Computed values

HfTeS₂ (P2₁/m), neutral tellurium vacancy, relative to the pure elements, supercell of 32 atoms by DFT-PBE (remark: doubtful: it includes the strain energy of another functional's geometry) → defect formation energy -0.48 eV
t-ZrO₂, nitrogen-on-oxygen substitution, sublattice concentration 1/16 by DFT-PBEsol → net spin moment of the cell 0.999 μB, largest spin moment on one atom 0.426 μB
Mg₆SiSnGe (Imm2) by PBE+D3(BJ) → shear modulus (Hill average) 43.12 GPa, Young's modulus (Hill average) 102.7 GPa, highest zone-centre vibration of the computed cell 316.9 cm⁻¹, Poisson's ratio (Hill average) 0.190, longitudinal speed of sound in a polycrystal 6.130 km/s, transverse speed of sound in a polycrystal 3.791 km/s
NaBiTe₂ (R3m), (11-20) surface, slab thickness = 10.5 Å by DFT-r2SCAN → electron affinity 3.94 eV
CaC₂-II (C2/c), (010) surface, slab thickness = 4.1 Å by DFT-PBEsol → calculated band gap 3.30 eV
L10 NiPt (P4/mmm), (110) surface, slab thickness = 5.7 Å by vdW-DF-C09 → work function 5.20 eV
SnBiSbTe₄ (R3m), nanosheet, 2 ML by rev-vdW-DF2 → hole mass (harmonic mean over directions) 0.355 m_e
Pd (Fm-3m) by SCAN (remark: doubtful) → density of states within about 0.4 eV of the Fermi level 1.568 states/eV per atom
C40 TaSi₂ (P6₄22), (0001) surface, slab thickness = 6.6 Å by revPBE → work function 4.08 eV [measured: TaSi2 (P6422): work function = 4.75 eV]
IrRhO₄ (Cmmm) by WC (remark: doubtful: it includes the strain energy of another functional's geometry) → energy of mixing from RhO2 and IrO2 in the P42/mnm structure -22.81 meV/atom
beta-Si3N4 (P63/m), S substituting for N (site 1 of 2), 1 in 24 by DFT-PBE → lattice constant a 7.736 Å, lattice constant c 2.962 Å, mean distance from the doped site to its 3 nearest neighbours 2.145 Å, change in volume per atom 3.143 %
Sr2H3I (P-3m1), Te substituting for I, 1 in 4 by HSEsol → calculated widest gap near the Fermi level 2.565 eV, calculated gap between filled and empty levels 0.000 eV